Calculated properties

compound & space group & system & functional & remark & top optical phonon [cm⁻¹] & experiment \\
\hline
cubic diamond (C) & - & +1.2% (001) biaxial strain & PET-MAD-S 1.6 (machine-learned potential) & without LO-TO splitting & 1252 & unstrained C (diamond, Fd-3m): highest zone-centre phonon = 1332 cm⁻¹ (single crystal, T2g, Raman) \\
Ti$_2$TaCo$_6$Al$_3$ & Pmm2, no. 25 & - & MACE-MPA-0 (machine-learned potential) & without LO-TO splitting & 419 & - \\
Al$_2$SeS & P$\bar{6}$m2, no. 187 & - & PBE+D3(BJ) & without LO-TO splitting & 484 & - \\
SiCl$_3$ & C2/m, no. 12 & - & LDA & without LO-TO splitting & 619 & - \\
CsCl-type CoSi & Pm$\bar{3}$m, no. 221 & - & PET-OMat-S (machine-learned potential) & without LO-TO splitting & 265 & CoSi (P213): highest zone-centre phonon = 420 cm⁻¹ (single crystal, infrared reflectivity) \\
SrIr$_2$ & Fd$\bar{3}$m, no. 227 & - & PET-MAD-S 1.6 (machine-learned potential) & without LO-TO splitting & 170 & - \\
LaB$_2$ & P6/mmm, no. 191 & +3% (11$\bar{2}$0) biaxial strain & PET-MAD-S 1.6 (machine-learned potential) & without LO-TO splitting & 650 & - \\
tausonite (SrTiO$_3$) & - & -2% [110] uniaxial strain & r2SCAN+rVV10 & without LO-TO splitting & 572 & unstrained SrTiO3 (cubic perovskite, Pm-3m): highest zone-centre phonon = 544 cm⁻¹ (single crystal, 300 K, infrared ellipsometry) \\